Computed values

Task: estimate the hybrid DFT (HSE06) result for orthorhombic Sr3Li4P4 in Immm, #71.
Answer: calculated direct band gap 0.94 eV and calculated E_g (with SOC) 0.80 eV

Task: estimate the hybrid DFT (HSE06) result for triclinic C16H12N2O2 in P-1, #2.
Answer: calculated direct band gap 3.67 eV and calculated E_g (with SOC) 3.60 eV

Q: What does hybrid DFT (HSE06) give for monoclinic ZrEuF7 in P2_1, #4?
A: The calculated direct band gap is 5.12 eV.

Q: What does hybrid DFT (HSE06) give for hexagonal TlSbO3 in P6_322, #182?
A: The calculated direct band gap is 3.26 eV, the calculated E_g (with SOC) is 3.15 eV and the calculated lowest direct bandgap including spin-orbit interaction is 3.21 eV.

Task: estimate the hybrid DFT (HSE06) result for monoclinic Cr3InS5 in C2/m, #12.
Answer: calculated direct band gap 1.86 eV

Q: What does hybrid DFT (HSE06) give for triclinic Ag2LiKCl6 in P1, #1?
A: The calculated direct band gap is 0.25 eV, the calculated E_g (with SOC) is 0.07 eV and the calculated lowest direct bandgap including spin-orbit interaction is 0.25 eV.

Q: What does r2SCAN+rVV10 give for monoclinic C9H8O in P2_1/c, #14?
A: The calculated direct band gap is 2.76 eV.

Q: What does GW (G0W0 from r2SCAN) give for monoclinic MoYN3 in C2/c, #15?
A: The calculated direct band gap is 3.28 eV, the Z(VBM) is 0.75, the renormalisation factor Z at the conduction-band minimum is 0.77, the calculated E_g (with SOC) is 3.08 eV and the calculated lowest direct bandgap including spin-orbit interaction is 3.27 eV.

Q: What does hybrid DFT (HSE06) give for Dy2Tc2O7 in Fd-3m (remark: 4f levels left out)?
A: The calculated direct band gap is 2.90 eV.

Q: What does hybrid DFT (HSE06) give for double perovskite TaScSr2O6 in P2_1/c, #14?
A: The calculated direct band gap is 5.15 eV, the calculated E_g (with SOC) is 5.06 eV and the calculated lowest direct bandgap including spin-orbit interaction is 5.10 eV.

When AlGaCu2Te4 (alloy, I-42d) is measured, the band gap is 1.65 eV (film, optical absorption) and the band gap is 1.42 eV (nanostructure).
Task: estimate the hybrid DFT (HSE06) result for tetragonal AlGaCu2Te4 in I-42m, #121.
Answer: calculated direct band gap 1.17 eV, calculated E_g (with SOC) 0.85 eV and calculated lowest direct bandgap including spin-orbit interaction 0.94 eV

Q: What does hybrid DFT (HSE06) give for tetragonal Ag2BaSe2 in I4/mmm, #139?
A: The calculated direct band gap is 1.71 eV and the calculated E_g (with SOC) is 1.64 eV.